Calculated properties

At the r2SCAN level, AsGaNi₂ (No. 14) shows a cell volume per atom of 13.4 Å3/atom.

According to r2SCAN, spinel CoGa₂O₄ has a cell volume per atom of 10.4 Å3/atom.

As measured, CaNiSi2O6 (C2/c) has a volume of 10.88 Å³/atom (diffraction). At the r2SCAN+U level, CaNiSi2O6 (C2/c) shows a cell volume per atom of 10.9 Å3/atom.

Experimentally, W (Im-3m) has a volume of 15.85 Å³/atom (298 K, diffraction). At the r2SCAN level, W (No. 229) shows a cell volume per atom of 15.9 Å3/atom.

At the r2SCAN level, Li2NiGe2 (Pbam) (no spin) shows a cell volume per atom of 15.3 Å3/atom.

According to r2SCAN+rVV10, BiInS₃ (No. 11) has a cell volume per atom of 24.8 Å3/atom.

Measurements on HfTe5 (Cmcm) find a volume of 32.95 Å³/atom (diffraction). At the vdW-DF3-opt2 level, HfTe₅ (No. 63) shows a cell volume per atom of 33.0 Å3/atom.

At the r2SCAN+rVV10 level, Ba₂CaP₂ (No. 14) shows a cell volume per atom of 33.1 Å3/atom.

At the HSE06 level, O₉V₃Zr (No. 9) shows a cell volume per atom of 17.1 Å3/atom.

According to r2SCAN+rVV10, Hf₂N₄Zr (No. 63) has a cell volume per atom of 11.9 Å3/atom.

At the r2SCAN+rVV10 level, CaLiSb (No. 62) shows a cell volume per atom of 24.2 Å3/atom.

At the HSE06 level, Ca2PbSnTe4 (P4/mmm) shows a cell volume per atom of 33.0 Å3/atom.

According to r2SCAN+rVV10, Cs2PdAs2 (Cmcm) has a cell volume per atom of 33.2 Å3/atom.

In experiments on CeSiO4 (I41/amd), the volume is 12.49 Å³/atom (diffraction). At the r2SCAN level, CeSiO4 (I41/amd) shows a cell volume per atom of 12.7 Å3/atom.

At the r2SCAN level, CaCo3Si2 (Imma) shows a cell volume per atom of 13.6 Å3/atom.

As measured, AgBi2F12 (P-1) has a volume of 15.20 Å³/atom (diffraction). At the r2SCAN+rVV10 level, AgBi₂F₁₂ (No. 2) shows a cell volume per atom of 14.2 Å3/atom.

According to r2SCAN+rVV10, Ca₃P₄ (No. 43) has a cell volume per atom of 22.1 Å3/atom.

According to r2SCAN, Si₅Ta₆ (No. 72) has a cell volume per atom of 15.5 Å3/atom.

At the r2SCAN level, C₄CaCr₄ (No. 87) shows a cell volume per atom of 10.8 Å3/atom.

According to r2SCAN, Ag₃BaF₆ (No. 65) has a cell volume per atom of 18.1 Å3/atom.

According to HSE06, Bi₅KS₈ (No. 8) has a cell volume per atom of 30.2 Å3/atom.

According to r2SCAN, CrGeNb (No. 189) (without spin polarization) has a cell volume per atom of 14.6 Å3/atom.

At the r2SCAN level, Bi₂In₂Tm₅ (No. 64) shows a cell volume per atom of 28.0 Å3/atom.

At the r2SCAN level, Ni₇PdSi₈ (No. 2) shows a cell volume per atom of 12.3 Å3/atom.